Computed values

* Hf3ZrN4 in Pm-3m: r2SCAN D(E) averaged from about 0.2 eV below to about 0.2 eV above E_F 0.312 states/eV per atom, isotropic shear modulus μ (Hill approximation) 169.6 GPa, modulus of elasticity (Hill average) 424.5 GPa, single-crystal elastic constant C11 611.5 GPa, single-crystal elastic constant C12 121.4 GPa, single-crystal elastic constant C44 132.1 GPa
* LaCuO2 in P3m1: LDA (VWN) electronic density of states at the Fermi level N(E_F) 0.181 states/eV per atom, average Fermi velocity 1.666 10⁵ m/s
* VW2N3 in R32: SevenNet-l3i5 (machine-learned potential) isotropic shear modulus μ (Hill approximation) 121.8 GPa, modulus of elasticity (Hill average) 325.3 GPa, single-crystal elastic constant C11 479.5 GPa, single-crystal elastic constant C12 241.7 GPa, single-crystal elastic constant C13 222.6 GPa, single-crystal elastic constant C33 664.8 GPa
* V6BC3 in Amm2: r2SCAN+SOC (remark: doubtful: it includes the strain energy of another functional's geometry) enthalpy of formation -0.57 eV atom⁻¹
* MgO in F-43m: r2SCAN atomic volume 11.8 Å^3/atom; vs expt.: MgO (Fm-3m): volume 9.34 Å³/atom (diffraction)
* WTi2ReS8 in P-6m2: PBE+D3(BJ) length of lattice vector a 3.233 Å, c-axis length 23.40 Å, mass density 5.662 g/cm3, average nearest-neighbour interatomic distance 2.407 Å
* CaPd5 in P6/mmm, under biaxial strain of -1.6% in the (0001) plane: PBEsol length of lattice vector a 5.173 Å, c-axis length 4.436 Å, mass density 9.241 g/cm3, average nearest-neighbour interatomic distance 2.682 Å, smallest first-neighbour distance of calcium 2.987 Å, first-shell Ca bond distance (max.) 3.407 Å; vs expt.: unstrained CaPd5 (P6/mmm): a = 5.147, c = 4.224 Å (diffraction)
* LaScSi2O7 in C2, under biaxial strain of -1% in the (001) plane: PET-MAD-S 1.6 (machine-learned potential) strain energy E_s 1.462 meV/atom, average in-plane stress (σ_xx + σ_yy)/2 (tensile > 0) -1.878 GPa
* Sc2P2SeS3Te2, nanosheet: PBEsol (remark: doubtful) E_vac − E_VBM 6.08 eV
* MnP2GeS6, nanosheet: PBEsol electron affinity χ 4.60 eV
* Cd2AsI in R-3m: LDA (remark: without LO-TO splitting) ω_max(Γ) 140 cm-1
* Al4NPAs2 in R3m: PET-OMat-S (machine-learned potential) atomic volume 19.4 Å^3/atom
* MgZnSe2 in P63mc, at 4 GPa: MACE-MPA-0+D3(BJ) (machine-learned potential) atomic volume 23.0 Å^3/atom
* RuPBr in P-6m2, P = 0.5 GPa: rVV10 volume strain ε_V -4.620 %
* NbW3Se8, nanosheet, lattice parameters set to NbW3S8 values: r2SCAN D(E) averaged from about 0.2 eV below to about 0.2 eV above E_F 0.395 states/eV per atom
* TaMoS2Se2 in P3m1: PBE+D3(BJ) length of lattice vector a 3.290 Å, c-axis length 12.35 Å, mass density 7.157 g/cm3, average nearest-neighbour interatomic distance 2.476 Å, smallest first-neighbour distance of selenium 2.539 Å, first-shell Se bond distance (max.) 2.583 Å
* LaIn3 in Pm-3m: r2SCAN length of lattice vector a 4.767 Å, mass density 7.409 g/cm3, average nearest-neighbour interatomic distance 3.371 Å; vs expt.: a = 4.739 Å
* B2PN in P-4m2, -2.4% biaxial strain in the (001) plane: GFN1-xTB (tight binding) wavenumber of the lowest-lying optical phonon at the Brillouin zone centre (negative if imaginary) 388.4 cm-1
* InGaPAs in P3m1, under uniaxial strain of -3% in the [0001] direction: LDA theoretical smallest direct gap 0.333 eV
* PtAl3 in R-3m, lattice parameters set to NiAl3 values: AM05 D(E) averaged from about 0.2 eV below to about 0.2 eV above E_F 0.312 states/eV per atom, average Fermi velocity 7.599 10⁵ m/s
* CaFCl in P4/nmm, +1.5% biaxial strain parallel to (001), zero out-of-plane strain: MACE-MPA-0 (machine-learned potential) strain energy E_s 3.258 meV/atom, average in-plane stress (σ_xx + σ_yy)/2 (tensile > 0) 1.925 GPa
* In3Sn2 in Fmmm, under biaxial strain of +1.6% in the (001) plane: PBE D(E) averaged from about 0.2 eV below to about 0.2 eV above E_F 0.508 states/eV per atom
* ScGaAl2N4 in Cm: MACE-MPA-0 (machine-learned potential) bulk modulus B_0 162 GPa
* zinc-blende ZnSe in F-43m: PBE (remark: without LO-TO splitting) ω_max(Γ) 195 cm-1; vs expt.: highest zone-centre phonon 205 cm⁻¹ (zinc blende, powder, 300 K, Raman scattering)
* AlB2-type HoB2, under biaxial strain of +2% in the (0001) plane: WC (remark: doubtful) D(E) averaged from about 0.2 eV below to about 0.2 eV above E_F 4.808 states/eV per atom, spin polarisation near the Fermi level -93.01 %
* KNi2Se2 in I4/mmm, under biaxial strain of +1% in the (001) plane: PET-MAD-S 1.6 (machine-learned potential) (remark: without LO-TO splitting) ω_max(Γ) 217 cm-1
* ScSbSe3 in Pnma: r2SCAN0 theoretical smallest direct gap 2.440 eV
* S3Br, nanosheet: PBEsol E_vac − E_VBM 5.27 eV
* MgZnO2 in R-3m: PBE+D3 (remark: doubtful: it includes the strain energy of another functional's geometry) enthalpy of formation -2.08 eV atom⁻¹
* ZrRuCoSi2 in I-4m2: PET-OMat-S (machine-learned potential) atomic volume 14.7 Å^3/atom
* Ag5Pb2O6 in P-31m, -1% biaxial strain in the (11-20) plane: PET-OMat-S (machine-learned potential) atomic volume 15.7 Å^3/atom; vs expt.: unstrained Ag5Pb2O6 (P-31m): volume 15.13 Å³/atom (diffraction)
* L12 Ni3Pt: AM05 bulk modulus B_0 237 GPa